{"compound": "Ba4Ti3O10", "space_group": "Fmm2", "method": "r2SCAN", "formation energy [eV/atom]": -3.4}
{"compound": "Ba3SnMo4O16", "space_group": "C2", "method": "r2SCAN", "formation energy [eV/atom]": -2.5}
{"compound": "Bi3TaO7", "space_group": "C2221", "method": "HSE06", "formation energy [eV/atom]": -1.7}
{"compound": "Hg3Au2Ir3Te6", "space_group": "Cmcm", "method": "r2SCAN", "formation energy [eV/atom]": -0.2}
{"compound": "Cu6PtO8", "space_group": "Pmmm", "method": "r2SCAN", "formation energy [eV/atom]": -0.7}
{"compound": "Mg2V4B9", "space_group": "Cmcm", "method": "r2SCAN", "formation energy [eV/atom]": -0.5}
{"compound": "YTe3", "space_group": "Cmcm", "method": "r2SCAN+D4", "formation energy [eV/atom]": -1.1}
{"compound": "BaPd2Pt6HgSi8", "space_group": "P1", "method": "PBEsol", "formation energy [eV/atom]": -0.7}
{"compound": "Sc3Hf2Pt2Cu3Sn5", "space_group": "C2", "method": "r2SCAN", "formation energy [eV/atom]": -0.8}
{"compound": "TmNb3MoS8", "space_group": "P63/mmc", "method": "r2SCAN", "formation energy [eV/atom]": -1.5}
{"compound": "Zn6SbBrO12", "space_group": "R-3", "method": "r2SCAN+rVV10", "formation energy [eV/atom]": -1.2}
{"compound": "Bi3Ge5BTeO18", "space_group": "P1", "method": "r2SCANh", "formation energy [eV/atom]": -1.7}
{"compound": "Ni4Cu4Bi3Sb", "space_group": "Fm-3m", "method": "r2SCAN", "formation energy [eV/atom]": 0.0}
{"compound": "Li3Ni2Ga3", "space_group": "R-3m", "method": "r2SCAN", "formation energy [eV/atom]": -0.3}
{"compound": "ZrTc2", "space_group": "Fd-3m", "method": "r2SCAN", "formation energy [eV/atom]": -0.3}
{"compound": "NiPt", "space_group": "P-3m1", "method": "r2SCAN", "formation energy [eV/atom]": -0.1, "measured": "NiPt (P4/mmm): formation enthalpy -19 kJ/mol (298 K, calorimetry)"}
{"compound": "VCrC2", "space_group": "R-3m", "method": "r2SCAN", "formation energy [eV/atom]": -0.2}
{"compound": "Cu5C3N", "space_group": "P3m1", "method": "r2SCAN+rVV10", "formation energy [eV/atom]": 0.3}
{"compound": "Cu16InB15S32", "space_group": "P-4", "method": "r2SCAN", "formation energy [eV/atom]": -0.4}
{"compound": "Sc5AsS6", "space_group": "P1", "method": "r2SCANh", "formation energy [eV/atom]": -2.1}
{"compound": "KPt2Sn", "space_group": "P63/mmc", "method": "r2SCAN", "formation energy [eV/atom]": -0.4}
{"compound": "CaPa2HfO8", "space_group": "P-42m", "method": "r2SCAN", "formation energy [eV/atom]": -3.8}
{"compound": "CdSb2O4", "space_group": "P42/mbc", "method": "HSE06", "formation energy [eV/atom]": -1.2}
{"compound": "Cd6Si2As5Cl5", "space_group": "C2", "method": "r2SCAN", "formation energy [eV/atom]": -0.7}